Task: estimate the rev-vdW-DF2 result for rhombohedral PtTe (space group R-3m) ((0001) plane strained biaxially by +1%).
Answer: mean atomic volume 23 Å³/atom
In experiments on unstrained PtTe (R-3m), the volume is 22.65 Å³/atom (diffraction).

Q: What does DFT (PBEsol) give for orthorhombic SrBiCuSe3 (space group Cmcm) (remark: doubtful: it includes the strain energy of another functional's geometry)?
A: The E_f is -0.8 eV atom⁻¹.

Q: What does DFT (PBEsol) give for trigonal TaMoN2 (space group P-3m1) (in the unit cell of VMoN2)?
A: The average nearest-neighbor distance ⟨dNN⟩ is 2.097 Å and the average Ta-site bond length (6 nearest neighbors) is 2.115 Å.

Q: What does MACE-MPA-0 (machine-learned potential) give for trigonal Li3Ag3PAs (space group P3m1) (at 5 GPa)?
A: The mean atomic volume is 16 Å³/atom.

Task: estimate the DFT (PBEsol) result for orthorhombic NbTi3C2Si2 (space group Pmm2) ((010) plane strained biaxially by +0.5%).
Answer: density of states N(E) averaged over approximately EF ± 0.2 eV 0.672 states/eV per atom, E_strain 0.680 meV atom⁻¹ and ⟨σ∥⟩ (tension positive) 1.622 GPa

Q: What does DFT (PBEsol) give for rhombohedral Sb (space group R-3m) (-1% biaxial strain in the (0001) plane)?
A: The (0001) out-of-plane strain is 1.108 %.

Q: What does DFT (PBEsol) give for zinc blende CdSe (space group F-43m) ([001]–[110] shear strain: +2.25%)?
A: The E_strain is 0.995 meV atom⁻¹ and the shearing stress (τ) is 0.504 GPa.

Q: What does DFT (PBE) give for trigonal ScIn2GaN4 (space group P3m1) (at 2.5 GPa) (remark: doubtful)?
A: The relative permittivity εr (electronic contribution, averaged over directions) is 7.465 and the long-wavelength index of refraction (isotropic average) is 2.732.

Q: What does GW (G0W0 from PBE) give for zinc blende AlSb (-3% [111] uniaxial strain, lateral dimensions fixed)?
A: The computed band-gap energy is 1.4 eV.
In the lab, unstrained AlSb (sphalerite, F-43m) shows a band gap of 1.6 eV (298 K).

Q: What does SevenNet-l3i5 (machine-learned potential) give for trigonal Ta2TiCo9 (space group P-3m1) (ε_[0001] = +2.4%, uniaxial)?
A: The E_strain is 5.009 meV atom⁻¹ and the uniaxial stress (+ tensile, − compressive) is 5.458 GPa.

Q: What does SevenNet-l3i5 (machine-learned potential) give for rhombohedral Al4HfZrC5 (space group R3m) (ε_biax = -3% in the (0001) plane, all other strains zero)?
A: The E_strain is 32.44 meV atom⁻¹ and the ⟨σ∥⟩ (tension positive) is -15.26 GPa.

Q: What does AM05 give for orthorhombic HfSnO4 (space group Pmmn)?
A: The computed band-gap energy is 1.8 eV.

Task: estimate the PET-OMat-S (machine-learned potential) result for tetragonal LaZn2GaAs (space group P4/nmm).
Answer: bulk modulus B0 67 GPa

Task: estimate the MACE-MPA-0 (machine-learned potential) result for tetragonal BaCrSb2 (space group I4/mmm) (ε_[100] = +1.2%, uniaxial).
Answer: E_strain 0.674 meV atom⁻¹ and uniaxial stress (+ tensile, − compressive) 0.577 GPa

Task: estimate the DFT (PBEsol) result for rhombohedral Si3GeO8 (space group R-3).
Answer: crystal density 5.127 g/cm^3, average nearest-neighbor distance ⟨dNN⟩ 1.811 Å, a-axis length 6.467 Å, c-axis length 7.642 Å and average Si-site bond length (6 nearest neighbors) 1.818 Å

Q: What does DFT (PBEsol) give for monoclinic PdNi2 (space group C2/c) (ε_biax = +1.6% in the (010) plane, all other strains zero)?
A: The average nearest-neighbor distance ⟨dNN⟩ is 2.507 Å, the shortest Ni–neighbor distance in the first coordination shell is 2.494 Å and the longest Ni bond length in the first coordination shell is 2.644 Å.

Task: estimate the WC result for L12 TiPd3 (space group Pm-3m) (on the lattice of TiZn3) (remark: without LO-TO splitting).
Answer: highest-frequency Γ mode without LO–TO splitting 225 cm-1

Q: What does DFT (PBE) give for tetragonal Al5Co2MnNi2 (space group P4/mmm)?
A: The density of states N(E) averaged over approximately EF ± 0.2 eV is 0.487 states/eV per atom, the spin polarization around the Fermi energy is -22.08 % and the maximum local spin moment is 2.363 μ_B.

Q: What does GFN1-xTB (tight binding) give for orthorhombic Ga3AlPAs3 (space group Amm2) (ε_[010] = -1.6%, uniaxial)?
A: The E_strain is 1.572 meV atom⁻¹ and the uniaxial stress (+ tensile, − compressive) is -1.448 GPa.

Q: What does HSE06@PBE give for alpha-SeBr (at 2 GPa)?
A: The computed lowest direct bandgap is 2.004 eV.

Task: estimate the r2SCAN meta-GGA result for ScGaN2 (space group P4/mmm) (at 12 GPa).
Answer: mean atomic volume 10 Å³/atom

Q: What does PBE+D3(BJ) give for trigonal HfZrO4 (space group P-3m1) ([1-100]–[11-20] shear strain: +4.5%)?
A: The E_strain is 12.21 meV atom⁻¹ and the shearing stress (τ) is 6.186 GPa.

Q: What does HSEsol give for a 2D sheet of PtS2?
A: The CBM depth below vacuum is 4.5 eV.

Q: What does revPBE give for Ga3InSb4 (space group P-43m) (remark: doubtful; without LO-TO splitting)?
A: The highest-frequency Γ mode without LO–TO splitting is 194 cm-1.